Computed values

Q: What does HISS give for the Pb2AlTi5(101) surface in I4/mcm, No. 140 (thickness t = 6.9 Å)?
A: The electron work function is 3.7 eV.

Task: estimate the r2SCAN+rVV10 result for a Mn atom occupying a Mg lattice site in monoclinic WMgO4 (substituted fraction x = 1/4).
Answer: computed largest gap near EF 1.709 eV and computed energy gap between occupied and unoccupied states 1.709 eV
As measured, WMgO4 (P2/c) has an optical gap of 4.17 eV (at an unstated temperature, by ultraviolet–visible spectroscopy, on a sample made by solid-state reaction).

Q: What does PET-OMAD-S (machine-learned potential) give for Bi3Sn2In5Au5 in R3m, No. 160?
A: The bulk modulus is 65 GPa.

Task: estimate the LDA result for the RhTi2Si2(100) surface in P4/mbm, No. 127 (thickness t = 6.1 Å) (remark: doubtful: it includes the strain energy of another functional's geometry).
Answer: γ_surf 2.6 J/m²

Task: estimate the GGA-PBEsol result for the (0001) surface of MnCo3 in R-3m (15.8 Å film) (remark: doubtful).
Answer: average nearest-neighbor distance ⟨dNN⟩ 2.407 angstrom, extent of the slab's atomic coordinates along the surface normal 13.77 angstrom and closest atom–atom distance 2.402 angstrom

Task: estimate the r²SCAN result for an Al atom occupying a Fe lattice site (site 1 of 4) in Fe8Ti3Sc in R3m, No. 160 (substituted fraction x = 1/24) (remark: doubtful).
Answer: mean density of states in a window of roughly ±0.4 eV centred on EF 0.582 states/eV per atom, near-EF spin polarization -12.35 %, total spin moment per cell 37.7 Bohr magnetons and largest atomic spin magnetic moment 2.534 Bohr magnetons

Q: What does GGA-PBEsol give for BiSn2Ga in I-42d, No. 122?
A: The average volume per atom is 33 Å³/atom.

Task: estimate the r²SCAN result for a neutral P vacancy in CdLiPSe4 in I-4, No. 82 (35 atoms per supercell, pure elements as reference).
Answer: formation energy 2.8 eV

Task: estimate the LDA result for the W3Ti(010) surface in Immm, No. 71 (thickness t = 4.4 Å) (remark: doubtful: it includes the strain energy of another functional's geometry).
Answer: γ_surf 3.2 J/m²

Task: estimate the GGA-PBEsol result for the CrInCs2I6(110) surface in Fm-3m, No. 225 (thickness t = 12.5 Å) (remark: not the ground state).
Answer: E_vac − E_VBM 5.3 eV

Q: What does HSE give for ordered K0.5Rb0.5Cl2F in P4/mmm, No. 123?
A: The computed E_gap is 4.2 eV.

Q: What does GGA-PBEsol give for a Hf atom occupying an Y lattice site in BiY2O2 in I4/mmm, No. 139 (substituted fraction x = 1/10)?
A: The a-axis length is 3.826 angstrom, the c-axis length is 13.05 angstrom, the mean dopant–neighbour distance over the 4 closest atoms is 2.059 angstrom and the per-atom volume change ΔV/V0 is -2.779 %.

Q: What does HSE give for Pd substituting for In in wurtzite InAs in P63mc (5.56% Pd) (remark: doubtful)?
A: The total spin moment per cell is 0.250 Bohr magnetons and the largest atomic spin magnetic moment is 0.059 Bohr magnetons.

Q: What does HSE give for Ga7N4P3 in Cm, No. 8 (remark: doubtful: the cell isn't fully relaxed)?
A: The computed energy gap between occupied and unoccupied states is 0.131 eV.

Q: What does GGA-PBEsol give for the trirutile Bi2MgO6(001) surface (thickness t = 9.8 Å)?
A: The γ_surf is 1.6 J/m².

Q: What does GGA-PBEsol give for a neutral Sb vacancy in ordered InAs0.75Sb0.25 in P-4m2, No. 115 (32 atoms per supercell, pure elements as reference) (remark: doubtful)?
A: The formation energy is 2.1 eV.